RPA@PBEsol predicts that tetragonal Fe₂PdPt in P4/mmm, #123 (remark: doubtful: it includes the strain energy of another functional's geometry) has an alloy formation enthalpy from the Pm3̄m parent compounds PtPd₃ and PtFe₃ of -163.3 meV per atom.

r2SCAN predicts that tetragonal Ni₂RuY₃ in P4/mmm, #123 has a lattice constant a of 3.378 Å, a lattice parameter c of 10.13 Å, a ρ of 6.966 g/cc and a mean nearest-neighbour distance of 2.914 Å.

PBEsol predicts that tetragonal CuNiPtW in I4̄m2, #119 has a DOS within ~0.2 eV of EF of 0.782 states/eV per atom, a mean Fermi velocity ⟨vF⟩ of 2.741 10⁵ m/s, a Voigt–Reuss–Hill shear modulus of 74.89 GPa, a Young's modulus E in the Hill approximation of 205.6 GPa, a single-crystal elastic constant C11 of 311.0 GPa and a single-crystal elastic constant C12 of 249.5 GPa.

MS1 gives hexagonal tricobalt nitride (Co₃N) in P6₃22, #182 a DOS within ~0.2 eV of EF of 0.581 states/eV per atom, a spin polarisation near the Fermi level of -15.11 % and a largest single-site spin moment (m_max) of 1.133 μ_B.

LDA gives Mg2ScCu in P4mm a DOS within ~0.2 eV of EF of 0.584 states/eV per atom.

MACE-MPA-0 (machine-learned potential) gives orthorhombic CoIrLaV₂ in Cmcm, #63 (remark: doubtful: it relaxed to a cell whose proportions differ from the given one's by over 8%) a formation energy of -0.3 eV atom⁻¹.

r2SCAN gives trigonal CF₂N₂Sr₂ in P3̄m1, #164 (uniaxial ε_[11̄00] = +1%, ε⊥ = 0) a lowest ω_opt(Γ) (< 0 if imaginary) of 69.67 cm^-1.

LDA+U+SOC gives CsLiMnTe2 in I-4m2 (-1.6% biaxial strain in the (001) plane) (remark: not the ground state) a net spin moment of 1.0 μB/atom.

r2SCAN predicts that rhombohedral BiCa₂O₆Sc in R3, #146 (+3.38% shear, axes [0001] and [112̄0]) has a lowest ω_opt(Γ) (< 0 if imaginary) of 169.2 cm^-1, a direction-averaged optical dielectric constant of 4.401 and a n∞ (orientational average) of 2.098.

r2SCAN predicts that β-cristobalite SiO2 in I-42d (remark: doubtful: two programs disagree under PBEsol) has a mean κ_lat (T = 300 K) of 13.26 W/mK, a κph(300 K) perpendicular to the c axis of 13.78 W/mK, a c-axis κ_lat at 300 K of 12.21 W/mK and an isotropic average of the lattice thermal conductivity tensor at 300 K in the absence of isotopic disorder of 13.28 W/mK. Experimentally, SiO2 (P3221) has a thermal conductivity of 6.21 W/(m K) (in the basal plane, 300 K, TPRC recommended value from measurements). Experimentally, SiO2 (amorphous, fused silica) has a thermal conductivity of 1.4 W/(m K) (bulk). Experimentally, SiO2 (quartz, P3121) has a thermal conductivity of 12.1 W/(m K) (single crystal, along c, 298 K).

MACE-MPA-0 (machine-learned potential) gives monoclinic ordered Hg₀.₄Cd₀.₆ in C2/m, #12 (remark: doubtful: it relaxed to a cell whose proportions differ from the given one's by over 8%; without LO-TO splitting) a highest phonon wavenumber at q = 0 (without LO–TO splitting) of 120 cm^-1.

PBEsol gives tetragonal HgNaPS₄ in I4̄, #82 a lowest ω_opt(Γ) (< 0 if imaginary) of 10.19 cm^-1, a direction-averaged optical dielectric constant of 4.992, a n∞ (orientational average) of 2.234 and a Δn (ne − no) of 0.039.